First-principles data

manganese phosphorus trisulfide (C2/m), +1.5% uniaxial strain parallel to [010] | DFT-r2SCAN | largest spin moment on one atom: 4.362 μB [lab value: unstrained MnPS3 (monoclinic layered, antiferromagnetic, C2/m): ordered moment = 4.43 μB (for Mn, neutron powder diffraction)]
Al4 As3 P1 (Cm) | DFT-PBEsol | hole mass (harmonic mean over directions): 0.318 m_e
Ge1 Sb2 Se1 Te3, atomically thin sheet, uniaxial strain of +2% parallel to the shortest primitive vector, no Poisson relaxation | DFT-PBE | computed band gap: 0.5 eV
inverse spinel magnesium gallate (Imma) | DFT-PBE | volume: 11 Å³ per atom
Na4IrO4 (I4/m), at 15 GPa | DFT-PBE | volume: 11 Å³ per atom
Co4 Pd1 (Cmcm), +1.5% uniaxial strain parallel to [100] | SevenNet-l3i5 (machine-learned potential) | energy relative to the unstrained cell: 0.726 meV/atom | uniaxial stress, positive in tension: 1.168 GPa
HZO (P-4m2), [001], [110] shear strain component = +2.25% | GW (G₀W₀@PBE) | computed band gap: 5.9 eV
Co1 Fe2 Ni1 Pd2 (Amm2) | DFT-PBE | longest distance from Fe to its first shell of neighbours: 2.686 Å
trigonal tellurium | r2SCAN+D3(BJ) | volume: 34 Å³ per atom [lab value: volume = 33.94 Å³/atom (diffraction)]
Al2 Ga1 In1 O6 (R3), +1.5% uniaxial strain parallel to [11-20] | optB88-vdW (remark: doubtful) | hole mass (harmonic mean over directions): 1.705 m_e
layered perovskite cesium antimony bromide, -1% uniaxial strain parallel to [1-100] | DFT-HSE06 | computed smallest direct gap: 2.594 eV [lab value: unstrained Cs3Sb2Br9 (P-3m1): optical gap = 2.66 eV (powder, exciton absorption peak)]
Bi1 Ce2 O2 (I4/mmm) | DFT-PBEsol | volume: 20 Å³ per atom [lab value: volume = 22.35 Å³/atom (diffraction)]
hexagonal La2O3 (P-3m1), -2% biaxial strain in the (0001) plane | HSE06@PBE | computed band gap: 5.7 eV [lab value: unstrained La2O3 (P-3m1): band gap = 6.0 eV (indirect, approximate)]
Ge3Si (P63mc), -0.8% biaxial strain in the (0001) plane | GFN1-xTB (tight binding) | volume: 23 Å³ per atom
TiSnS4, sheet, +2% biaxial strain in its plane | DFT-PBEsol | electron affinity: 6.7 eV
C8 Si7 Zr1 (Pm) | DFT-PBEsol | static permittivity: 14